First-principles data

Formula & Symmetry & System & Theory & Remark & Result & lab value \\
\hline
rhombohedral GdK$_{3}$I$_{3}$Cl$_{3}$ & No. 146 & - & r²SCAN+rVV10 & - & formation energy -2.02 eV per atom & - \\
triclinic TaTi$_{7}$Ca$_{32}$N$_{32}$ & No. 1 & (1$\bar{1}$0) face & DFT (r2SCAN) & - & surface energy 0.95 J/m² & - \\
monoclinic RuSc$_{5}$ & No. 12 & - & DFT (r2SCAN) & - & largest atomic moment 0.60 μB; magnetisation 0.00 T; size of the spin polarisation at Fermi level 0.00 %; lead of parallel spins over the best other order -18 meV per magnetic atom & - \\
monoclinic Ge$_{3}$AsTe$_{6}$ & No. 11 & - & r²SCAN+rVV10 & - & shear modulus 14 GPa; Young's modulus 37 GPa & - \\
monoclinic LaRa$_{3}$O$_{4}$ & No. 12 & - & DFT-PBEsol & - & bulk modulus 73 GPa & - \\
tetragonal SnIn$_{2}$ZnP$_{4}$ & No. 121 & Fe dopant on a Sn site (Fe$_{Sn}$) & r²SCAN, against HSE06's band edges & - & defect's donor level, below the conduction-band bottom 1.39 eV; defect's acceptor level, above the valence-band top 0.33 eV; defect's deepest level, from the nearer band edge 0.33 eV; peak of the defect's emission 1.02 eV; defect's classical barrier to capture 2.38 eV & - \\
hexagonal Ti$_{2}$P & No. 189 & (11$\bar{2}$1) face & RPBE & on the second side of (11−21), with the saddle 0.70 eV below the gas & barrier to splitting gaseous H2O in RPBE 0.00 eV & - \\
triclinic In$_{6}$Bi$_{17}$AsO$_{36}$ & No. 1 & (110) face & DFT (r2SCAN) & - & surface energy 0.31 J/m² & - \\
rhombohedral Rh$_{4}$Sb$_{3}$Te$_{5}$ & No. 146 & - & DFT (r2SCAN) & - & formation energy -0.52 eV per atom & - \\
orthorhombic NiSr$_{4}$ & No. 63 & NSP calculation & r²SCAN+rVV10 & - & density 3.15 g/cm³; cohesive energy 2.49 eV/atom; states at Fermi level 0.954 per eV per atom & - \\
MgIn2SnAs4H & Cm & no spin & DFT (r2SCAN) & - & density 4.79 g/cm³; cohesive energy 2.91 eV/atom & - \\
La6Ir3Te & P21/m & - & r²SCAN+rVV10 & - & shear modulus 16 GPa; Young's modulus 44 GPa & - \\
LiNd$_{2}$RuO$_{6}$ & P2$_{1}$/c & - & hybrid DFT (HSE06) & 4f levels left out & calculated least direct gap 2.55 eV & - \\
monoclinic TiHfC & No. 12 & dilute-limit Sr incorporation & DFT (r2SCAN) & - & heat of solution of Sr 3.37 eV; heat of solution of Sr at saturation 3.37 eV; change of volume by one atom of Sr 11.5 Å³ & - \\
cubic Ti$_{3}$SbH & No. 221 & - & DFT (r2SCAN) & - & largest atomic moment 0.25 μB; magnetisation 0.00 T; size of the spin polarisation at Fermi level 0.00 %; lead of parallel spins over the best other order -6 meV per magnetic atom & - \\
Mg2SiO4 & Cmc21 & - & DFT (r2SCAN) & - & shear modulus 103 GPa; Young's modulus 261 GPa & Mg2SiO4 (forsterite, Pnma): Young's modulus 201.39 GPa; Mg2SiO4 (olivine, Pnma): shear modulus 81 GPa (298 K) \\
cubic Pt$_{5}$CuS$_{8}$ & No. 216 & (311) face & DFT-PBEsol & - & surface energy 0.82 J/m² & - \\
monoclinic TaTeCl$_{9}$ & No. 15 & - & hybrid DFT (HSE06) & - & calculated band gap 3.75 eV & - \\
hexagonal Bi$_{2}$Hg$_{3}$Ba & No. 191 & - & r²SCAN+rVV10 & - & volume 30.7 Å³ per atom & - \\
tetragonal Sn$_{2}$GaLa$_{5}$ & No. 140 & - & DFT (r2SCAN) & - & bulk modulus 43 GPa & - \\
monoclinic Nb$_{5}$Se$_{8}$ & No. 12 & - & r²SCAN+rVV10 & - & calculated band gap 0.00 eV & - \\
orthorhombic WErC$_{2}$ & No. 62 & (001) face & DFT (r2SCAN) & - & work function 4.57 eV & - \\
MgNb2O6 & P42/mnm & no spin & r²SCAN+rVV10 & - & volume 11.3 Å³ per atom & MgNb2O6 (Pbcn): volume 11.31 Å³/atom (diffraction) \\
gamma-Ca2SiO4 & Pnma & - & hybrid DFT (HSE06) & - & calculated band gap 5.92 eV & - \\